Computed values

We ran LDA on Sr$_{4}$SeTe$_{3}$ (Cmmm, #65) and found that its Debye temperature from elastic constants is 232.7 K.

When Nb$_{2}$MnIr$_{2}$NiAl$_{2}$ (P-4m2, #115) is calculated with HSE06, the computed energy band gap is 0.00 eV.

We ran HSE06 on Pb$_{4}$CGe$_{3}$ (P3m1, #156) and found that its bulk elastic modulus is 22 GPa.

When Ag$_{7}$Au intermetallic (C2/m, #12) is calculated with EAM (force field), the bulk elastic modulus is 105 GPa.

When Ag2SbGaSe4 (Fmm2) is calculated with HSE06 (remark: doubtful: it includes the strain energy of another functional's geometry), the total energy with respect to the I-4-ordered phase is -10.01 meV/atom.

We ran SevenNet-l3i5 (machine-learned potential) on antiperovskite Ca$_{3}$SnO (Pm-3m, #221) (+1.5% biaxial strain parallel to (110)) and found that its V/N is 23.3 Å^3/atom. As measured, unstrained Ca3SnO (Pm-3m) has a volume of 22.59 Å³/atom (diffraction).

When Gd$_{2}$CN$_{2}$O$_{2}$ (P-3m1, #164) (+1.6% biaxial strain parallel to (0001)) is calculated with optB86b-vdW+U+SOC, the net magnetic moment μ is 1.99 μ_B/atom.

When gadolinium bismuth oxide (Gd$_{2}$BiO$_{2}$) (I4/mmm, #139) (-1% biaxial strain parallel to (001)) is calculated with HSE12s, the computed energy band gap is 0.00 eV.

When Nb4CdC2As (P-6m2) is calculated with PET-OMAD-S (machine-learned potential), the G$_{H}$ is 75.07 GPa, the E$_{Hill}$ is 193.1 GPa, the c$_{11}$ is 260.6 GPa, the c$_{12}$ is 89.15 GPa, the c$_{13}$ is 110.1 GPa and the c$_{33}$ is 215.6 GPa.

When LaSn intermetallic (Pm-3m, #221) is calculated with HSEsol+SOC, the computed energy band gap is 0.00 eV.

We ran HSE06 on lead mercury tin sulfide (Pb$_{2}$HgSn$_{3}$S$_{6}$) (C2/m, #12) and found that its computed energy band gap is 0.63 eV.

We ran r²SCAN+rVV10 on C$_{14}$H$_{24}$Si$_{2}$ (C2/m, #12) (external pressure of 0.5 GPa) (remark: doubtful) and found that its average electron effective mass is 2.26 m₀.

When chromium manganese fluoride (CrMnF$_{6}$) (R-3, #148) is calculated with PBEsol, the V/N is 12.0 Å^3/atom.

We ran PBEsol on silver indium selenide (AgInSe$_{2}$) (R-3m, #166) and found that its V/N is 21.7 Å^3/atom. Measurements on AgInSe2 (I-42d) find a volume of 27.00 Å³/atom (diffraction).

When calcium molybdenum oxide (CaMoO$_{4}$) (P4/nbm, #125) is calculated with B3PW91, the strong-absorption onset (α = 10 μm⁻¹) is 5.557 eV, the optical reflectance for 589 nm light is 12.29 %, the 589 nm refractive index is 2.079, the extinction coefficient at 589 nm is 0.000, the 193 nm refractive index is 2.647 and the extinction coefficient at 193 nm is 1.381. When CaMoO4 (powellite, tetragonal, I41/a) is measured, the refractive index is 1.974 (at 589 nm).

We ran LDA on WN (Pnma) and found that its near-Fermi-level density of states (DOS, window half-width ≈ 0.4 eV) is 0.407 states/eV per atom.